We ran DFT (PBEsol) on lanthanum yttrium oxide in P3m1 and found that its mean electron effective mass is 0.98 m_e.

We ran HSE06@PBE on silica in P6₂22 and found that its calculated smallest direct gap is 7.724 eV. In experiments on SiO2 (P42/mnm), the optical gap is 8.75 eV (single crystal, 290 K, optical absorption threshold).

We ran PET-OMAD-S (machine-learned potential) on YGaAl₂N₄ in P4̄2m (remark: without LO-TO splitting) and found that its highest zone-center phonon frequency is 684 cm-1.

When RhCo₁₁ in Pmm2 (+1.5% equibiaxial strain in (100)) is calculated with MACE-MPA-0 (machine-learned potential), the energy relative to the unstrained cell is 5.674 meV/atom and the mean in-plane stress, positive in tension is 5.292 GPa.

We ran PBE+U on GdPtGa in Pnma and found that its formation energy is -1.0 eV/atom.

We ran hybrid DFT (HSE06) on zinc-blende Si₀.₅Ge₀.₅ (-0.75% equibiaxial strain in (001)) and found that its calculated band gap is 1.1 eV. In experiments on Si0.5Ge0.5 (alloy, amorphous), the optical gap is 1.43 eV (film, hydrogenated a-Si,Ge:H, about 50 at.% Ge, magnetron sputtered, Tauc plot).

We ran DFT (PBE) on MgNiO2 in R-3m and found that its formation energy is -1.6 eV/atom.

When CuPbF₆ in P1̄ (shear strain of +1.5% between the [001] and [100] directions) is calculated with DFT (r2SCAN), the largest spin moment on one atom is 0.847 μB.

When TiYAl₂O₆ in P4/mmm (under an applied pressure of 20 GPa) is calculated with WC, the net magnetic moment is 0.1 μB/atom.

We ran DFT (LDA) on ordered Ge₀.₇₅Sn₀.₂₅ in C2/m (shear strain of +1.5% between the [001] and [010] directions) and found that its density of states within about 0.2 eV of the Fermi level is 0.084 states/eV per atom.

We ran DFT (PBE) on ordered In₀.₂₅Ga₀.₇₅As₀.₅Sb₀.₅ in Amm2 (+3% equibiaxial strain in (010)) and found that its volume is 30 Å³/atom.

When an ultrathin sheet of Bi₂Te₂Se is calculated with DFT (PBEsol), the hole mass (harmonic mean over directions) is 0.321 m_e.

We ran DFT (PBE) on YIn2Al2N5 in Cm and found that its mean electron effective mass is 0.22 m_e.

We ran DFT (PBEsol) on rock-salt SnTe in Fm-3m and found that its shear modulus (Hill average) is 30.98 GPa, its Young's modulus (Hill average) is 76.29 GPa, its elastic constant C11 is 138.1 GPa, its elastic constant C12 is 1.93 GPa, its elastic constant C44 is 17.13 GPa and its Poisson's ratio (Hill average) is 0.231. Experiment gives it a shear modulus of 19.7 GPa (ultrasonic pulse echo), a Young's modulus of 51.2 GPa (ultrasonic pulse echo), a C11 of 112.5 GPa (298 K), a C12 of 2.1 GPa (298 K), a C44 of 11.72 GPa (298 K) and a Poisson's ratio of 0.267 (isotropic average of measured elastic constants).

When Sr2ZrGeO6 in Fm-3m is calculated with DFT (PBE), the mean electron effective mass is 0.43 m_e.

When Ba₂ZrSnO₆ in Fm3̄m (under an applied pressure of 6 GPa) is calculated with DFT (r2SCAN), the volume is 14 Å³/atom.

We ran DFT (r2SCAN) on ordered Sn₀.₂₅Si₀.₇₅ in P2₁/m and found that its mean distance from the Sn site to its 4 nearest neighbours is 2.623 Å.

We ran TPSS on VW₄Si₁₀ in I4/mmm (under an applied pressure of 6 GPa) and found that its density of states within about 0.4 eV of the Fermi level is 0.202 states/eV per atom.

When ordered Sn₀.₅Ge₀.₅ in P6₃mc is calculated with hybrid DFT (HSE06), the calculated band gap is 0.0 eV.

We ran PET-OMAD-S (machine-learned potential) on Ge3Si5 in C2/c and found that its volume is 21 Å³/atom.

We ran MACE-MPA-0 (machine-learned potential) on Zr₅Te₂Se₂ in C2/m (+1% equibiaxial strain in (100)) and found that its volume is 24 Å³/atom.

When Sb2SSeI2 in P21/m (-2.4% uniaxial strain along [001], other dimensions held) is calculated with PBE+D3(BJ), the energy relative to the unstrained cell is 1.937 meV/atom and the uniaxial stress, positive in tension is -0.877 GPa.

When ZrWS₂ in Pmm2 is calculated with rev-vdW-DF2, the volume is 16 Å³/atom.

We ran WC on BiAlO3 in Pmm2 (at 12 GPa) and found that its volume is 11 Å³/atom.